DFT results

According to DD-r²SCANH, Ga_V in zircon-type ScVO4 in I41/amd (1 in every 8 substituted) has a computed widest gap near the Fermi level of 2.870 eV, a computed gap between filled and empty levels of 0.972 eV, a net spin moment of the cell of 2 μB and a largest spin moment on one atom of 0.433 μB. In experiments on undoped ScVO4 (I41/amd), the optical gap is 3.49 eV (77 K, lowest band of the luminescence excitation spectrum). According to r²SCAN+rVV10, Fe_Si (site 3 of 3) in δ-SrSiO3 (1 in every 6 substituted) (remark: doubtful) has a computed widest gap near the Fermi level of 1.417 eV. According to HSE06, Cd6S5Se in P31m has a computed widest gap near the Fermi level of 2.144 eV and a computed gap between filled and empty levels of 2.144 eV. At the HSE06 level, V_Ga⁰ (site 4 of 6) in Ga3PAs2 in P3m1 (36-atom supercell) (remark: doubtful: a missing or small moment may come from starting with too little spin, or none) shows a computed widest gap near the Fermi level of 0.762 eV and a computed gap between filled and empty levels of 0.000 eV. At the WC level, InMn2GaO6 in R3 shows a computed widest gap near the Fermi level of 0.717 eV and a computed gap between filled and empty levels of 0.374 eV. According to PBE0@PBE, V_O⁰ in α-cristobalite GeO2 (24-atom supercell) has a computed widest gap near the Fermi level of 6.011 eV and a computed gap between filled and empty levels of 6.011 eV. As measured, undoped GeO2 (rutile, P42/mnm) has a band gap of 4.68 eV. At the HSE06 level, Ca2ZrPbO6 in R3 shows a computed widest gap near the Fermi level of 4.139 eV and a computed gap between filled and empty levels of 4.139 eV. At the HSE06 level, CaBi2SnO6 in R3 shows a computed widest gap near the Fermi level of 4.340 eV and a computed gap between filled and empty levels of 4.340 eV. At the HSE06 level, a sheet of Ga2TeS shows a computed widest gap near the Fermi level of 1.756 eV and a computed gap between filled and empty levels of 1.756 eV. According to PBEsol, S substituting for Cl (2-fold site) in H8CdCuO4Cl4 in P-1 (1 in 12) has a computed widest gap near the Fermi level of 1.982 eV and a computed gap between filled and empty levels of 0.054 eV. According to LAK, V_Na⁰ in CsNaSe in P4/nmm (24-atom supercell) has a computed widest gap near the Fermi level of 2.751 eV and a computed gap between filled and empty levels of 0.000 eV. According to LDA, Sn_Ga in Sc2GaAl2N5 in R-3m (1 in every 4 substituted) has a computed widest gap near the Fermi level of 1.140 eV and a computed gap between filled and empty levels of 0.000 eV.